Crystal, Space group, System, Functional, Result, experiment
tetragonal SrZn2Ge2, "I4/mmm, No. 139", -, r2SCAN meta-GGA, α_sol (flat surface) 48 %; localised surface plasmon Q factor (−ε_1/ε_2) for 800 nm light 0.00; reflectance R at λ = 800 nm 51 %; visible light transmittance of a film 10 nm thick 20 %; ΔR between polarizations at 800 nm 7 points, -
CsRh3Bi5, P6/mmm, -, r2SCAN meta-GGA, formation energy per atom -0.2 eV/atom, -
monoclinic FeSbTe, "P2_1/c, No. 14", -, HSE06 hybrid DFT, calculated smallest direct gap 1.30 eV, -
orthorhombic BaZnO2, "Pnma, No. 62", -, r2SCAN meta-GGA, atomic volume 16 Å³ per atom, BaZnO2 (P3121): volume = 17.00 Å³/atom (diffraction)
orthorhombic RbAuTe, "Pmma, No. 51", -, HSE06 hybrid DFT, calculated smallest direct gap 1.52 eV, -
tetragonal LaNi2P2, "I4/mmm, No. 139", -, "PBEsol, Reuss's bound at 300 K", "B_R (300 K, PBEsol) 119 GPa", -
tetragonal Lu4YNiCu2, "P4/mmm, No. 123", -, r2SCAN meta-GGA, formation energy per atom -0.2 eV/atom, -
Sr2PdO3, Immm, -, r2SCAN meta-GGA, calculated Kane energy at the minimum direct band gap 0.00 eV; calculated absorption onset offset E_onset − E_g 1.56 eV, -
LiCuO, F-43m, -, r2SCAN meta-GGA, formation energy per atom -0.9 eV/atom, "LiCuO (I4/mmm): formation enthalpy = -391.9 kJ/mol, or -1.354 eV/atom (powder, 298 K, oxide melt drop solution calorimetry)"
Zr2N2Te, P63/mmc, temperature: 300, "Boltzmann equation in PET-MAD, on a structure that the potential relaxed and DFT didn't", "mean phonon thermal conductivity κ_ph at 300 K from the Peierls-Boltzmann equation with a learned interatomic potential 11.59 W/mK; lattice thermal conductivity (LTC) along the highest-LTC direction, MLFF-based BTE, 300 K 13.12 W/mK; phonon thermal conductivity κ_ph in the direction where it is lowest, from the Boltzmann equation with an ML potential at 300 K 8.51 W/mK; max-to-min anisotropy ratio of the phonon thermal conductivity at 300 K from BTE calculations with a machine-learned force field 1.54; isotopically pure mean κ_L at 300 K (MLIP, BTE) 12.35 W/mK; mode-averaged relative phonon linewidth ⟨Γ/ω⟩ (MLFF + BTE, 300 K) 1.2 %", -
shandite-type Rh3Pb2Se2, -, -, r2SCAN meta-GGA, mass density 10.42 g/cm^3; signed distance to the hull of all other phases (positive above) -2 meV atom⁻¹; crystal binding energy relative to isolated atoms 4.25 eV/atom; total DOS at the Fermi energy 0.41 per eV per atom, density = 10.76 g/cm³ (calculated from X-ray cell)
Sb3AsO6, P1, -, HSE06 hybrid DFT, calculated smallest direct gap 4.25 eV, -